Crystal	Symmetry	Theory	Bulk modulus B [GPa]	experimental value
PdSbSe	P213	r²SCAN	91	-
ThAgAsO	R-3m	r²SCAN	106	-
AgO	I41/a	r²SCAN	83	-
TlCo3S5	C2/m	r²SCAN+rVV10	81	-
Zn2Pt2W3MoS16	Cmm2	r²SCAN+rVV10	18	-
Fe2AlV3O12	Cmcm	r²SCAN+U	107	-
AuCrO2	R-3m	r²SCAN+U	182	-
Mg4In34CrSnN40	Pm	r²SCAN	134	-
Hf5Sn4	P63/mcm	r²SCAN	119	-
Na4Rh2As4F	P4/mnc	r²SCAN+rVV10	67	-
Cs10Ge4Te3	R3m	r²SCAN+rVV10	11	-
Tl2PdSnSe4	I4/mcm	r²SCAN	28	-
Pt8CuAg13Au2	Cm	r²SCAN	155	-
YTi3O6	P-1	r²SCAN	147	-
ZrSiS	P4/nmm	PBEsol	141	bulk modulus = 141 GPa (tetragonal PbFCl-type, high-pressure synchrotron XRD)
Hf2NbOs4Ga	P4/mmm	r²SCAN	253	-
Si4N5	C2/m	r²SCAN	199	-
TiMoTe4	C2/m	r²SCAN+D4	29	-
B3ON2F	P2_1/c	r²SCAN+rVV10	51	-
Y4HfN5	P-3m1	r²SCAN	188	-
GeS2	R-3m	r²SCAN+rVV10	22	GeS2 (amorphous): bulk modulus = 13.5 GPa
Ca2BeWO6	Fm-3m	r²SCAN	173	-
Cs4Cd6S9	P-1	r²SCAN	22	-
CsZr4Si4Te4	Cmmm	r²SCAN+rVV10	44	-
Rb2SnO2	P2_12_12_1	r²SCAN	20	-
Ti6CCl14	Cmce	r²SCAN+U	16	-
AuTa16Mo7O48	P-1	r²SCAN+U	176	-
BaW30Al4Ge2B32	Cmmm	r²SCAN	208	-
Ni4GaGe	Pmn2_1	r²SCAN	191	-
Cd15Zn16HfSiTe31	Cm	r²SCAN	42	-
HgPdF6	R-3	r²SCAN+rVV10	44	-
LaZr2N4	Fd-3m	r²SCAN	166	-